First-principles data

As measured, BN (P63/mmc) has a bulk modulus of 25.6 GPa (hexagonal layered, AA' stacking). We ran LDA on h-BN (P63/mmc) and found that its bulk modulus is 158 GPa. We ran AM05 on Be3ZnO3S (Pm) (remark: doubtful) and found that its bulk modulus is 136 GPa.